Calculated properties

compound; symmetry; case; method; mean atomic volume [Å^3/atom]; measured
PtS₃TeZr; P3m1, trigonal; -; r2SCAN+D3(BJ); 23; -
Au₄Li₃Zn; P4/mmm, tetragonal; -; PBEsol; 15; -
NRuTa₂; P-6m2, hexagonal; -; r2SCAN+rVV10; 13; -
MgCd3S2Se2; Fmm2; -; LDA; 25; -
IrLaP; I4₁md, tetragonal; -; PET-OMat-S (machine-learned potential); 21; -
Au₅Cu; P4/mmm, tetragonal; -; r2SCAN+D4+SOC; 16; -
β-indium monoselenide; P6₃/mmc, hexagonal; under uniaxial strain of +0.5% in the [11-20] direction; LDA; 29; -
Br₂CdCl₂K₂; C2/m, monoclinic; -2.25% biaxial strain parallel to (001); r2SCAN; 30; -
Cs₂Na₂Te₄Ti; C222, orthorhombic; -; PBEsol; 41; -
NNbTa; P31m, trigonal; -; r2SCAN; 13; -
rhombohedral lanthanum aluminate; -; under uniaxial strain of +2% in the [11-20] direction; PBEsol; 11; unstrained LaAlO3 (R-3c): volume 10.85 Å³/atom (diffraction)
InPd₂Ti; P4/mmm, tetragonal; -; PBEsol; 16; -
Ti5Mo4Al; P4/mmm; -; PBEsol; 15; -
C₂La₄SiSnY₂; I4/mmm, tetragonal; -; PBEsol; 25; -
cadmium tin phosphide chalcopyrite; -; -; HISS; 25; -
ordered TiGa₀.₅Al₀.₅; Fm-3m, cubic; -; PBEsol; 15; -
F₅SrTi; C2/c, monoclinic; P = 3 GPa; r2SCANh; 15; -
lithium superoxide; Immm, orthorhombic; -; PBEsol; 9; LiO2 (Fm-3m): volume 8.59 Å³/atom (diffraction)
Mg₅Sr; P6/mmm, hexagonal; -; r2SCAN; 28; -
CdPbSe₄Sn₂; Pmmm, orthorhombic; -; mBEEF; 27; -
lithium triniobate; Cm, monoclinic; P = 2 GPa; PET-OMAD-S (machine-learned potential); 13; LiNb3O8 (P21/c) at ambient pressure: volume 11.39 Å³/atom (diffraction)
MnP; Cmcm; -; r2SCAN; 11; MnP (Pnma): volume 12.34 Å³/atom (diffraction)
AlH₆K₂Li; Fm-3m, cubic; -; r2SCAN; 12; -
MoN₂NbTi₂; P4mm, tetragonal; -; PBEsol; 12; -
dicobalt boride; I4/mcm, tetragonal; -0.8% biaxial strain parallel to (001); HSE06; 9; unstrained Co2B (I4/mcm): volume 8.85 Å³/atom (diffraction)
LaSi₂SrZn₂; C2/m, monoclinic; -; SOGGA; 22; -
Ca₂NiRh₃; R-3m, rhombohedral; under uniaxial strain of +2% in the [1-100] direction; HSE06; 17; -
silver tantalate; R-3c, rhombohedral; -; r2SCAN; 12; AgTaO3 (R3c): volume 12.10 Å³/atom (diffraction)
AlY₂Zn; Amm2, orthorhombic; -; r2SCAN; 24; -
MgO₃Zn₂; Immm, orthorhombic; -; LDA; 10; -
Cu₂O₃Sr; Cmmm, orthorhombic; P = 5 GPa; PBEsol; 12; -
AgPd₂V; P4/mmm, tetragonal; -; HSE06; 15; -